Calculations on Sc₂S₂Te (space group Immm) with PET-OMAD-S (machine-learned potential) yield a wavenumber of the lowest-lying optical phonon at the Brillouin zone centre (negative if imaginary) of 47.31 cm-1, a lattice thermal conductivity (κxx + κyy + κzz)/3 at 300 K of 5.588 W/(m·K) and a mean phonon thermal conductivity κph at 300 K, excluding phonon-isotope scattering of 5.637 W/(m·K).
With rVV10, we obtain for Cd₂STe (space group R3̄m) (at 2 GPa) (remark: without LO-TO splitting) an ω_max(Γ) of 191 cm-1.
Calculations on MgNi2Ga (space group P4/mmm) with r²SCAN yield a density of states within about 0.2 eV of the Fermi energy of 0.550 states/eV per atom, a mean magnitude of the group velocity on the Fermi surface of 4.929 10⁵ m/s, an isotropically averaged Drude plasma energy of 6.415 eV, an ωp (basal plane) of 6.543 eV, a free-carrier plasma energy in the c direction of 6.152 eV and a direction-averaged resistivity scaling figure of merit (ρ0λ) of 7.685 10⁻¹⁶ Ω m².
With SOGGA11-X, we obtain for Ba₂AgAs (space group R3m) a computed smallest direct gap of 2.707 eV.
With LDA, we obtain for Ta₂Ru (space group I4/mcm) a mean atomic volume of 17 Å³ per atom.
Calculations on WAlO₄ (space group Cmmm) with LDA yield a mean atomic volume of 10 Å³ per atom. In experiments on WAlO4 (C2/m), the volume is 9.78 Å³/atom (diffraction).
With BEEF-vdW, we obtain for Ir₂Pt (space group Immm) a density of states within about 0.2 eV of the Fermi energy of 1.371 states/eV per atom and a mean magnitude of the group velocity on the Fermi surface of 4.130 10⁵ m/s.
Calculations on ZrZn₅Ga (space group P4/mmm) with SevenNet-0 (machine-learned potential) (remark: doubtful: it relaxed to a cell whose proportions differ from the given one's by over 8%) yield a mean atomic volume of 18 Å³ per atom.
With r2SCAN+D3(BJ), we obtain for 1T-HfSe₂ (space group P3̄m1) (remark: without LO-TO splitting) an ω_max(Γ) of 222 cm-1.
Calculations on Cd₂Ni₃Si (space group R3̄m) with SevenNet-0 (machine-learned potential) yield a wavenumber of the lowest-lying optical phonon at the Brillouin zone centre (negative if imaginary) of 89.96 cm-1.
With r2SCAN-L, we obtain for HfAl₅ (space group Cmmm) a mean atomic volume of 16 Å³ per atom.
With N12-SX, we obtain for ω-Mo a computed band gap of 0.0 eV. In experiments on Mo (Im-3m), the band gap is 0 eV (a metal, no gap).